Computed values

Q: What does DFT (PBEsol) give for Al2RuTi (space group Fm-3m) (in the unit cell of TiAgAl2)?
A: The D(E) averaged from about 0.2 eV below to about 0.2 eV above EF is 1.173 states/eV per atom, the Fermi-surface average of vF is 2.299 10⁵ m/s, the spin polarization around the Fermi energy is 56.05 % and the largest local spin magnetic moment μ_spin is 0.391 μB.

Task: estimate the hybrid DFT (HSE06) result for As2TaW (space group Imm2).
Answer: D(E) averaged from about 0.2 eV below to about 0.2 eV above EF 0.270 states/eV per atom and Fermi-surface average of vF 6.349 10⁵ m/s

Q: What does DFT-LDA give for Ni3S2 (space group R32)?
A: The D(E) averaged from about 0.2 eV below to about 0.2 eV above EF is 0.361 states/eV per atom.

Q: What does optB88-vdW give for Ge2HfW2Zr (space group I4mm)?
A: The D(E) averaged from about 0.2 eV below to about 0.2 eV above EF is 0.481 states/eV per atom.

Q: What does HISS give for AlLaZn (space group Ima2)?
A: The D(E) averaged from about 0.2 eV below to about 0.2 eV above EF is 0.317 states/eV per atom.

Q: What does r2SCAN+SOC give for Mn3Nb2Sc (space group P4/mmm) (remark: doubtful: the cells may be in different spin or electronic states, so their differences needn't come from the stated change)?
A: The D(E) averaged from about 0.2 eV below to about 0.2 eV above EF is 1.035 states/eV per atom, the largest local spin magnetic moment μ_spin is 2.795 μB and the highest atom-resolved orbital moment mL in absolute value is 0.018 μB.

Task: estimate the DFT (PBEsol) result for AuGaLiY (space group F-43m).
Answer: D(E) averaged from about 0.2 eV below to about 0.2 eV above EF 0.513 states/eV per atom, Hill-averaged shear modulus GH 11.21 GPa, Hill-averaged Young's modulus 31.93 GPa, single-crystal elastic constant C11 77.43 GPa, single-crystal elastic constant C12 67.30 GPa and single-crystal elastic constant C44 18.92 GPa

Task: estimate the rMS-RPBEl result for IrV (space group P4/mmm) (in the unit cell of VNi).
Answer: D(E) averaged from about 0.2 eV below to about 0.2 eV above EF 0.888 states/eV per atom and Fermi-surface average of vF 5.812 10⁵ m/s

Q: What does hybrid DFT (HSE06) give for MnPt5 (space group Cmmm) ((010) biaxial strain, ε = -1%)?
A: The D(E) averaged from about 0.2 eV below to about 0.2 eV above EF is 0.457 states/eV per atom, the spin polarization around the Fermi energy is 14.60 %, the largest local spin magnetic moment μ_spin is 4.349 μB, the strain energy per atom is 2.881 meV/atom and the mean biaxial stress (tension positive) is -3.135 GPa.

Q: What does DFT-LDA give for Sn2Ti (space group I4/mcm)?
A: The D(E) averaged from about 0.2 eV below to about 0.2 eV above EF is 0.613 states/eV per atom.

Q: What does hybrid DFT (HSE06) give for Co2Cu2In2TiZr (space group P-4m2) ((110) biaxial strain, ε = +0.8%)?
A: The D(E) averaged from about 0.2 eV below to about 0.2 eV above EF is 0.691 states/eV per atom, the strain energy per atom is 0.793 meV/atom and the mean biaxial stress (tension positive) is 1.085 GPa.

Q: What does DFT (r2SCAN) give for Nb3In (space group Pm-3n) (at 12 GPa)?
A: The D(E) averaged from about 0.2 eV below to about 0.2 eV above EF is 1.364 states/eV per atom.

Q: What does optB86b-vdW give for F6MoPb (space group R-3)?
A: The D(E) averaged from about 0.2 eV below to about 0.2 eV above EF is 0.967 states/eV per atom, the spin polarization around the Fermi energy is 100 % and the largest local spin magnetic moment μ_spin is 1.679 μB.

Task: estimate the DFT (PBEsol) result for Cr2Fe (space group P-3m1) (at 2.5 GPa).
Answer: D(E) averaged from about 0.2 eV below to about 0.2 eV above EF 1.350 states/eV per atom, spin polarization around the Fermi energy 58.80 % and largest local spin magnetic moment μ_spin 1.071 μB

Q: What does BEEF-vdW give for Au3Li (space group P4/mmm) (on the lattice of Au3Zn)?
A: The D(E) averaged from about 0.2 eV below to about 0.2 eV above EF is 0.287 states/eV per atom.

Task: estimate the WC result for BaCdCu2P2 (space group P-3m1) (on the lattice of BaMgCu2P2).
Answer: D(E) averaged from about 0.2 eV below to about 0.2 eV above EF 0.137 states/eV per atom

Q: What does DFT (r2SCAN) give for C3Si5 (space group R3m) (+1% [0001] uniaxial strain)?
A: The D(E) averaged from about 0.2 eV below to about 0.2 eV above EF is 0.156 states/eV per atom, the strain energy per atom is 1.681 meV/atom and the tension-positive uniaxial stress is 4.345 GPa.

Task: estimate the DFT (r2SCAN) result for CaRhSi3 (space group I4mm) (on the lattice of CaRhGe3).
Answer: D(E) averaged from about 0.2 eV below to about 0.2 eV above EF 0.380 states/eV per atom, direction-averaged Drude plasma frequency 4.301 eV, ab-plane unscreened plasma frequency 4.093 eV, Drude plasma energy ħω_p along the c axis 4.688 eV, direction-averaged resistivity scaling figure of merit (ρ0λ) 16.88 10⁻¹⁶ Ω m² and resistivity–mean free path product in the basal plane 18.76 10⁻¹⁶ Ω m²

Q: What does MS-PBEl give for GaPdV2 (space group P4/mmm)?
A: The D(E) averaged from about 0.2 eV below to about 0.2 eV above EF is 0.917 states/eV per atom and the Fermi-surface average of vF is 3.348 10⁵ m/s.

Task: estimate the DFT (r2SCAN) result for LiCu2BiS4 (space group I-42m).
Answer: D(E) averaged from about 0.2 eV below to about 0.2 eV above EF 0.422 states/eV per atom

Q: What does hybrid DFT (HSE06) give for Y2Fe2Ga (space group Immm) (on the lattice of Y2Ru2Ga)?
A: The D(E) averaged from about 0.2 eV below to about 0.2 eV above EF is 0.437 states/eV per atom, the spin polarization around the Fermi energy is -41.63 % and the largest local spin magnetic moment μ_spin is 2.903 μB.

Q: What does DFT (PBEsol) give for Sn2Te (space group P6_3/mmc)?
A: The D(E) averaged from about 0.2 eV below to about 0.2 eV above EF is 0.459 states/eV per atom, the direction-averaged Drude plasma frequency is 6.224 eV, the ab-plane unscreened plasma frequency is 6.526 eV, the Drude plasma energy ħω_p along the c axis is 5.571 eV, the direction-averaged resistivity scaling figure of merit (ρ0λ) is 13.82 10⁻¹⁶ Ω m² and the resistivity–mean free path product in the basal plane is 12.34 10⁻¹⁶ Ω m².

Task: estimate the DFT (PBEsol) result for MnInAl2 (space group I4/mmm).
Answer: D(E) averaged from about 0.2 eV below to about 0.2 eV above EF 0.376 states/eV per atom, Fermi-surface average of vF 3.660 10⁵ m/s, spin polarization around the Fermi energy 57.52 %, Hill-averaged shear modulus GH 38.75 GPa, Hill-averaged Young's modulus 103.2 GPa and single-crystal elastic constant C11 158.4 GPa

Q: What does TM give for PtPd (space group P-6m2)?
A: The D(E) averaged from about 0.2 eV below to about 0.2 eV above EF is 1.961 states/eV per atom and the Fermi-surface average of vF is 2.910 10⁵ m/s.

Q: What does DFT (r2SCAN) give for NiCu2Sn4 (space group C2/m) (+2% uniaxial strain along [001])?
A: The D(E) averaged from about 0.2 eV below to about 0.2 eV above EF is 0.342 states/eV per atom, the strain energy per atom is 2.410 meV/atom and the tension-positive uniaxial stress is 1.934 GPa.

Task: estimate the DFT (PBEsol) result for BaIr2Sn2 (space group I4/mmm).
Answer: D(E) averaged from about 0.2 eV below to about 0.2 eV above EF 0.358 states/eV per atom, Hill-averaged shear modulus GH 44.37 GPa, Hill-averaged Young's modulus 113.0 GPa, single-crystal elastic constant C11 152.8 GPa, single-crystal elastic constant C12 63.40 GPa and single-crystal elastic constant C13 58.19 GPa

Q: What does DFT (PBEsol) give for AgO2Sr (space group P4/mmm) (-0.8% [001] uniaxial strain)?
A: The D(E) averaged from about 0.2 eV below to about 0.2 eV above EF is 0.159 states/eV per atom, the Fermi-surface average of vF is 8.061 10⁵ m/s, the strain energy per atom is 0.390 meV/atom and the tension-positive uniaxial stress is -1.080 GPa.

Task: estimate the DFT-LDA result for BaSi2 (space group P6/mmm) ((11-20) biaxial strain, ε∥ = -3%, ε⊥ = 0).
Answer: D(E) averaged from about 0.2 eV below to about 0.2 eV above EF 0.546 states/eV per atom and Fermi-surface average of vF 5.527 10⁵ m/s

Q: What does r2SCAN+rVV10 give for Cu2NiZn (space group P4/mmm)?
A: The D(E) averaged from about 0.2 eV below to about 0.2 eV above EF is 0.261 states/eV per atom and the Fermi-surface average of vF is 6.977 10⁵ m/s.

Q: What does DFT-LDA give for Ge2HfNi2Pd (space group P4mm) ((001) biaxial strain, ε = +2%)?
A: The D(E) averaged from about 0.2 eV below to about 0.2 eV above EF is 0.921 states/eV per atom, the strain energy per atom is 4.408 meV/atom and the mean biaxial stress (tension positive) is 2.597 GPa.

Q: What does DFT (r2SCAN) give for In (space group I4/mmm)?
A: The D(E) averaged from about 0.2 eV below to about 0.2 eV above EF is 0.395 states/eV per atom, the Fermi-surface average of vF is 16.76 10⁵ m/s, the direction-averaged Drude plasma frequency is 10.61 eV, the ab-plane unscreened plasma frequency is 10.55 eV, the Drude plasma energy ħω_p along the c axis is 10.73 eV and the direction-averaged resistivity scaling figure of merit (ρ0λ) is 7.463 10⁻¹⁶ Ω m².
Measurements on it find a plasma energy of 10.9 eV (unrestricted Drude plus two-Lorentz fit).

Task: estimate the DFT (r2SCAN) result for SrCuAsF (space group P4/nmm).
Answer: D(E) averaged from about 0.2 eV below to about 0.2 eV above EF 0.356 states/eV per atom